DFT results

HSE06 run on Ba2GaSbO6 (space group Fm-3m) finished: average volume per atom = 13.0 A^3/atom
PBEsol+D3 run on orthorhombic CdAlB4 (space group #71) finished: average volume per atom = 9.6 A^3/atom
mBEEF run on orthorhombic Sr2CdSb2 (space group #36) finished: average volume per atom = 34.4 A^3/atom
SevenNet-l3i5 (machine-learned potential) run on monoclinic CoNi3Pd2 (space group #10) finished: average volume per atom = 12.5 A^3/atom
HSE06 run on chalcopyrite CuGaSe2 (space group I-42d) finished: average volume per atom = 22.2 A^3/atom [experimental value: volume = 21.76 Å³/atom (293 K, diffraction)]
PBEsol run on hexagonal MnAl5 (space group #189), under biaxial strain of +1% in the (0001) plane finished: average volume per atom = 14.3 A^3/atom
r2SCAN run on rhombohedral SrBi2ZrO6 (space group #146), under 6 GPa pressure finished: average volume per atom = 14.8 A^3/atom
LAK run on BaPdO3 (space group P63/mmc) finished: average volume per atom = 15.3 A^3/atom
r2SCAN run on monoclinic LaBi2Sb (space group #12) finished: average volume per atom = 30.6 A^3/atom
PET-OMat-S (machine-learned potential) run on monoclinic CsI2 (space group #12) finished: average volume per atom = 58.9 A^3/atom
LAK run on Zr2N (space group I41/amd) finished: average volume per atom = 16.9 A^3/atom
PBEsol run on Sn6Si3Ge (space group R3m), +1% uniaxial strain along [11-20] finished: average volume per atom = 28.9 A^3/atom
PBEsol run on triclinic Sc4LiMg (space group #2) finished: average volume per atom = 22.5 A^3/atom
HSE06 run on tetragonal In4SnGeS2 (space group #82) finished: average volume per atom = 29.5 A^3/atom
LDA run on orthorhombic Ga2Al2PAs3 (space group #42) finished: average volume per atom = 21.9 A^3/atom
r2SCAN run on CuAgCdSnS2Se2 (space group P1) finished: average volume per atom = 24.4 A^3/atom
r2SCAN run on Pt6CdAg3 (space group Pm), +1.5% biaxial strain in the (010) plane finished: average volume per atom = 16.3 A^3/atom
HSE06 run on Ca3NAs (space group P63/mmc) finished: average volume per atom = 22.2 A^3/atom [experimental value: Ca3NAs (Pnma): volume = 21.45 Å³/atom (diffraction)]
r2SCAN run on orthorhombic CsRb4Cl5 (space group #71) finished: average volume per atom = 37.6 A^3/atom
r2SCAN run on Zr3TiO8 (space group P-43m), +1.6% biaxial strain in the (001) plane finished: average volume per atom = 11.1 A^3/atom
PBEsol run on tetragonal Sn3Si7 (space group #119), under biaxial strain of -1.5% in the (001) plane finished: average volume per atom = 23.4 A^3/atom
BLYP run on orthorhombic SrCuGa2Sn (space group #44) finished: average volume per atom = 24.2 A^3/atom
r2SCAN+rVV10 run on Mg3Co2Cu (space group Cmmm) finished: average volume per atom = 13.7 A^3/atom
PBEsol run on FrLiHgSe2 (space group I-4m2) finished: average volume per atom = 28.1 A^3/atom